- Sb$_{4}$NBr (P3m1), same cell size and shape as Sb$_{4}$NI: rev-vdW-DF2 avg. NN distance r$_{NN}$ 2.771 Å, average Br-site bond length (first coordination sphere) 3.549 Å
- MnI2 (C2/m), +3.6% uniaxial strain along [010]: rev-vdW-DF2 volume 33.2 Å³ per atom
- PbFe2O4 (Cc), +0.75% shear strain between [010] and [001]: GGA-PBE largest atomic spin magnetic moment 3.526 μ_B, strain energy per atom 0.040 meV per atom, shearing stress (τ) 0.102 GPa
- AgCo$_{2}$Ni (P4mm), same cell size and shape as FeCo$_{2}$Ni: WC magnetic moment 0.91 μB/atom
- Mg$_{10}$Al$_{3}$Sn (Cm): GGA-PBE mean distance between the tin site and the 10 closest atoms 3.054 Å
- Y2O2Te (I4/mmm), +2% biaxial strain in the (001) plane: GGA-PBE hole effective mass (harmonic mean over directions) 0.433 m0
- Au$_{2}$GeO$_{2}$ (C2/c): MACE-MPA-0 (machine-learned potential) incompressibility 56 GPa
- AlN (P-6m2): GGA-PBE volume 9.0 Å³ per atom [observed: AlN (P63mc): volume 10.43 Å³/atom (diffraction)]
- ZnGeO3 (Cm), on the lattice of ZnSnO3: GGA-PBE avg. NN distance r$_{NN}$ 1.897 Å, average Ge-site bond length (first coordination sphere) 2.009 Å
- PbSnP$_{2}$ (R3m): HSEsol calculated bandgap energy 1.38 eV
- MgZnO$_{2}$ (P$\bar{4}$m2): GGA-PBE lowest zone-centre optic mode frequency (negative when imaginary) 181.4 cm^-1
- cubic niobium(III) nitride: GGA-PBEsol near-Fermi-level density of states (DOS, window half-width ≈ 0.2 eV) 0.477 states/eV per atom
- D019 Ti3Ga (P63/mmc), +4.5% shear strain between [11-20] and [0001]: GGA-PBEsol strain energy per atom 5.965 meV per atom, shearing stress (τ) 2.713 GPa
- Ga$_{8}$Se$_{7}$S (P3m1): r2SCAN+D3(BJ) calculated bandgap energy 1.26 eV
- TaV$_{2}$W$_{3}$ (Cmmm), -1.5% uniaxial deformation along [100]: PET-OMat-S (machine-learned potential) volume 15.5 Å³ per atom
- TiWRu$_{3}$Ni$_{3}$ (Pmm2), +4.5% biaxial strain parallel to (100): GGA-PBEsol near-Fermi-level density of states (DOS, window half-width ≈ 0.2 eV) 1.023 states/eV per atom, strain energy per atom 38.80 meV per atom, mean in-plane stress (negative in compression) 9.500 GPa
- TiSiO$_{4}$ (titanium orthosilicate) (F$\bar{4}$3m): PBEsol+U (remark: doubtful) average electron effective mass 5.96 m0
- Pb$_{3}$S$_{2}$Se (I4/mmm), +1.6% biaxial strain parallel to (001): WC calculated E$_{g}$^dir 0.408 eV
- Sr2Cu3O4Br2 (I4/mmm), +0.5% uniaxial strain along [001]: GGA-PBEsol volume 18.1 Å³ per atom [observed: unstrained Sr2Cu3O4Br2 (I4/mmm): volume 18.22 Å³/atom (diffraction)]
- SnGe$_{3}$Se$_{3}$Te (Pm): GLLB-SC calculated E$_{g}$^dir 0.922 eV
- rutile germanium(IV) oxide (P4$_{2}$/mnm), +2.4% biaxial strain parallel to (001), zero out-of-plane strain: HSE06@PBE calculated bandgap energy 2.93 eV [observed: unstrained GeO2 (rutile, P42/mnm): band gap 4.68 eV]
- Ir$_{2}$Pt$_{2}$GeSi$_{3}$ (Pm), -1% biaxial strain parallel to (001): PET-OMat-S (machine-learned potential) volume 15.1 Å³ per atom
- Co$_{5}$PdNi (Cm), +1% biaxial strain parallel to (001): GGA-PBE lattice constant a 8.512 Å, b 2.579 Å, c 7.482 Å, crystallographic density D$_{x}$ 9.327 g/cm3, avg. NN distance r$_{NN}$ 2.468 Å, minimum first-shell distance around Pd 2.571 Å
- Ga$_{3}$PAs$_{2}$ (P3m1): r2SCAN meta-GGA incompressibility 77 GPa
- ScInN2 (R-3m), -0.5% biaxial strain in the (0001) plane: GGA-PBE lattice constant a 3.256 Å, c 31.87 Å, crystallographic density D$_{x}$ 6.397 g/cm3, avg. NN distance r$_{NN}$ 2.287 Å, minimum first-shell distance around Sc 2.255 Å, maximum first-shell bond length around scandium 2.286 Å
- zircon (ZrSiO$_{4}$): GGA-PBEsol (remark: without LO-TO splitting) highest optical phonon frequency at Γ 999 cm^-1 [observed: highest zone-centre phonon 1008 cm⁻¹ (zircon, tetragonal, Raman spectroscopy)]
- Mg$_{5}$ZnO$_{6}$ (C2/m), +2% biaxial strain parallel to (001): GGA-PBE maximum first-shell bond length around oxygen 2.211 Å, ε$_{⊥}$ (normal to the (001) plane) -1.195 %
- monoclinic Ga4InAlAs6 (Cm): GGA-PBEsol calculated E$_{g}$^dir 0.460 eV
- TaMoPt$_{4}$Si$_{6}$ (Pm), +1.6% uniaxial deformation along [001]: r2SCAN meta-GGA near-Fermi-level density of states (DOS, window half-width ≈ 0.4 eV) 0.221 states/eV per atom
- Ni4Zn3Si3 (Pm): SevenNet-0 (machine-learned potential) volume 12.9 Å³ per atom
- Zr10Al3Sb3 (P-62m), -2.4% biaxial strain in the (0001) plane: AM05 calculated bandgap energy 0.00 eV
- B19 WIr: GGA-PBE near-Fermi-level density of states (DOS, window half-width ≈ 0.2 eV) 0.607 states/eV per atom